With PBE+D3, we obtain for rhenium boride (Re$_3$B) (Cmcm) a volume of 12.3 Å³ per atom. In the lab, it shows a volume of 12.21 Å³/atom (diffraction).
With PBE0, we obtain for NaAsSe2 (Pbca) a volume of 27.5 Å³ per atom. In experiments on it, the volume is 26.13 Å³/atom (diffraction).